HSE06@PBE run on B3N2P (space group Imm2), (100) surface, 6.9 Å film finished: computed lowest direct bandgap = 2.772 eV
HSE06 hybrid DFT run on trigonal GaAl₂P₃ (space group P3m1, No. 156), (112̄0) face, 9.7 Å thin film finished: computed lowest direct bandgap = 1.864 eV
HSE06 hybrid DFT run on Sn4GeSeTe4 (space group R3m), (11-20) surface, 8.8 Å film finished: computed lowest direct bandgap = 1.141 eV
DFT (PBE) run on ordered Cd₀.₅Hg₀.₅S, slab cut parallel to the (112̄0) plane, ~8 Å thick finished: computed lowest direct bandgap = 1.474 eV
RPBE run on tetragonal ZrO₂ (zirconia) (space group P4₂/nmc, No. 137), (100) face, 5.4 Å thin film finished: computed lowest direct bandgap = 2.437 eV; vs observed: ZrO2 (tetragonal, P42/nmc): smallest direct gap = 5.87 eV (film, nanostructure, 5 nm layers in Al2O3 nanolaminate, Al2O3 absorption subtracted, optical transmission and reflection)
DFT (PBEsol) run on tetragonal scheelite bismuth vanadate, (001) face, 11.6 Å thin film finished: computed lowest direct bandgap = 2.183 eV
HSE06@PBE run on CuPt-ordered Al₀.₅Ga₀.₅As (space group R3m, No. 160) finished: computed lowest direct bandgap = 1.559 eV
DFT (PBE) run on trigonal ordered Ge₂.₅Si₀.₅C (space group P3m1, No. 156), (112̄0) face, 9.0 Å thin film finished: computed lowest direct bandgap = 0.185 eV
DFT (PBEsol) run on tetragonal SrMgSe₂ (space group P4/mmm, No. 123), (110) face, 5.9 Å thin film finished: computed lowest direct bandgap = 1.452 eV
HSE06@PBE run on orthorhombic Ga₂AlAs₃ (space group Imm2, No. 44), (100) face, 8.1 Å thin film finished: computed lowest direct bandgap = 1.906 eV
DFT (PBE) run on 3C-silicon carbide finished: computed lowest direct bandgap = 4.542 eV; vs observed: smallest direct gap = 6.0 eV (3C, 298 K)
GLLB-SC run on orthorhombic ordered Sn₀.₅Ge₀.₅S₀.₅Se₀.₅ (space group Pmc2₁, No. 26), 2D sheet, 1 layer thick finished: computed lowest direct bandgap = 2.359 eV
r2SCANh+D4 run on orthorhombic Ag₂O₃ (silver(III) oxide) (space group Fdd2, No. 43), (010) face, 12.9 Å thin film (remark: doubtful: the step to a band edge, which was taken from another method's bands, may not hold here) finished: computed lowest direct bandgap = 1.186 eV
HSE06 hybrid DFT run on rhombohedral ordered YSc₀.₅Ga₀.₅N₂ (space group R3m, No. 160) finished: computed lowest direct bandgap = 2.402 eV
WC run on cubic Mg₂Si (magnesium silicide) (space group Fm3̄m, No. 225) (remark: doubtful: the gap is so narrow that the bands may be crossed or inverted) finished: computed lowest direct bandgap = 1.728 eV; vs observed: smallest direct gap = 2.1 eV (fluorite, Γ15 to Γ1 transition, from optical spectra)
HSE06@PBE run on Cd2HgTe3 (space group I-4m2), (100) surface, 4.7 Å film finished: computed lowest direct bandgap = 2.191 eV
HSE06@PBE run on orthorhombic ordered Sn₀.₅Si₀.₅O₂ (space group Cmmm, No. 65), (010) face, 6.5 Å thin film finished: computed lowest direct bandgap = 3.249 eV
PBE+D3(BJ) run on rhombohedral ordered InP₀.₅As₀.₅ (space group R3m, No. 160), (112̄0) face, 4.3 Å thin film finished: computed lowest direct bandgap = 1.908 eV
WC run on Y₂O₃ (yttrium oxide), slab cut parallel to the (0001) plane, ~10 Å thick finished: computed lowest direct bandgap = 3.248 eV
DFT (PBE) run on orthorhombic In₃P₂Sb (space group Imm2, No. 44), (010) face, 12.9 Å thin film finished: computed lowest direct bandgap = 0.473 eV
PBE0@PBE run on 1T-hafnium diselenide, 2D sheet, N = 2 layers finished: computed lowest direct bandgap = 3.060 eV; vs observed: bulk HfSe2 (1T, P-3m1): smallest direct gap = 2.02 eV (reflectivity)
DFT (PBEsol) run on antifluorite Li2S (space group Fm-3m) finished: computed lowest direct bandgap = 4.106 eV
AM05 run on wurtzite BP (space group P63mc) finished: computed lowest direct bandgap = 2.664 eV; vs observed: BP (F-43m): smallest direct gap = 4.25 eV (film, photo- and electroreflectance)
HSE03 run on hexagonal ordered In₀.₅Ga₀.₅Te (space group P6₃mc, No. 186) finished: computed lowest direct bandgap = 0.768 eV
BLYP run on Sc2GeHfO7 (space group Cm), (010) surface, 8.8 Å film finished: computed lowest direct bandgap = 3.878 eV
HSE06@PBE run on wurtzite aluminum antimonide finished: computed lowest direct bandgap = 1.514 eV; vs observed: AlSb (zincblende, F-43m): smallest direct gap = 2.22 eV (298 K, electroreflectance)
HSE06 hybrid DFT run on WTeS (space group C2/m), sheet, 2 layers finished: computed lowest direct bandgap = 1.582 eV
DFT-LDA run on monoclinic BiSbSeTe₂ (space group C2/m, No. 12), 2D sheet, N = 2 layers finished: computed lowest direct bandgap = 0.492 eV
HSE06 hybrid DFT run on beta-sodium borohydride (space group P4₂/nmc, No. 137), (001) face, 14.5 Å thin film finished: computed lowest direct bandgap = 6.929 eV
HSE06@PBE run on rock-salt calcium selenide (space group Fm3̄m, No. 225), (001) face, 14.7 Å thin film finished: computed lowest direct bandgap = 3.317 eV; vs observed: bulk CaSe (Fm-3m): smallest direct gap = 4.9 eV (at an unstated temperature)
r2SCAN+D3(BJ) run on trigonal MgGeN₂ (magnesium germanium nitride) (space group P3m1, No. 156), (112̄0) face, 6.5 Å thin film finished: computed lowest direct bandgap = 1.470 eV; vs observed: MgGeN2 (Pna21): band gap = 4.28 eV (film, optical transmittance)
r2SCAN meta-GGA run on orthorhombic AlTaO₄ (aluminum tantalate) (space group Pbcn, No. 60), (010) face, 11.3 Å thin film finished: computed lowest direct bandgap = 3.934 eV